Compound; Space group; System; Theory; Remark; Result; lab value
HgZn2SeTe2; I-4m2; -; PET-OMat-S+D3(BJ) (machine-learned potential); -; V/N 28.4 Å³/atom; -
GaB2As2Sb; I-4m2; -; DFT-PBEsol; -; E_form 0.15 eV per atom; -
nickeline (NiAs); P63/mmc; +2% biaxial strain in the (0001) plane; DFT (r2SCAN); -; "density of electronic states g(E) within roughly 0.2 eV on either side of the Fermi level 0.560 states/eV per atom; mean magnitude of the group velocity on the Fermi surface 5.449 10⁵ m/s; strain energy per atom 9.076 meV/atom; ⟨σ∥⟩ (tension positive) 4.882 GPa"; -
B2 PdCu; Pm-3m; +1% uniaxial strain along [110]; DFT-PBEsol; -; computed band gap 0.00 eV; unstrained PdCu (Pm-3m): band gap = 0 eV (metallic, no gap)
NbHfCN; P4/mmm; -; PET-OMat-S (machine-learned potential); -; E_form -1.14 eV per atom; -
Mo3Ti; Pm-3n; -; DFT (r2SCAN); -; bulk modulus B 225 GPa; -
KCdBi; P4/nmm; -; DFT-PBEsol; -; "polycrystalline shear modulus in the Voigt-Reuss-Hill approximation 10.73 GPa; VRH-averaged elastic modulus E 27.70 GPa; elastic stiffness c11 44.38 GPa; elastic stiffness c12 13.93 GPa; elastic stiffness c13 13.11 GPa; elastic stiffness c33 32.00 GPa"; -
CsAu; Pm-3m; uniaxial strain ε = -3.6% along [001]; DFT-PBEsol; -; "density 7.657 g/cm3; nearest-neighbor distance averaged over all atoms 3.597 Å; smallest first-neighbour distance of gold 3.597 Å; distance from gold to the furthest atom in its first coordination sphere 3.597 Å; mean transverse strain ε_trans 1.214 %"; unstrained CsAu (CsCl type, Pm-3m): density = 7.065 g/cm³
AlGaP2; P-4m2; -; DFT-PBEsol; -; bulk modulus B 86 GPa; -
MgZnTe2; P-4m2; (001) biaxial strain, ε∥ = +1%, ε⊥ = 0; WC; -; CBM effective mass 0.12 m_e; -
Al2Sn; Fm-3m; -; DFT-PBEsol; -; E_form 0.31 eV per atom; -
PtCu3; Pmmm; -; DFT (r2SCAN); -; "density of electronic states g(E) within roughly 0.2 eV on either side of the Fermi level 0.327 states/eV per atom; mean magnitude of the group velocity on the Fermi surface 7.197 10⁵ m/s; polarization-averaged intraband plasma energy 6.463 eV; orientationally averaged ρλ figure of merit 9.727 10⁻¹⁶ Ω m²"; -
rhombohedral KNbO3; R3m; -; DFT-PBEsol; without LO-TO splitting; top zone-centre optical mode 568 cm-1; highest zone-centre phonon = 600 cm⁻¹ (A1(TO) frequency)
tetragonal YC2; -; P = 6 GPa; DFT (r2SCAN); -; "density of electronic states g(E) within roughly 0.2 eV on either side of the Fermi level 0.238 states/eV per atom; mean magnitude of the group velocity on the Fermi surface 9.915 10⁵ m/s; polarization-averaged intraband plasma energy 7.220 eV; intraband plasma frequency ωp (E ∥ ab) 6.665 eV; unscreened plasma frequency along c 8.217 eV; orientationally averaged ρλ figure of merit 10.18 10⁻¹⁶ Ω m²"; -
L12 AlCu3; -; -; PBE+D3; -; "density of electronic states g(E) within roughly 0.4 eV on either side of the Fermi level 0.297 states/eV per atom; alloy formation energy referenced to the Fm-3m phases of copper and aluminum -209.6 meV/atom"; -
VNbN2; P-6m2; -; DFT (r2SCAN); -; V/N 9.6 Å³/atom; -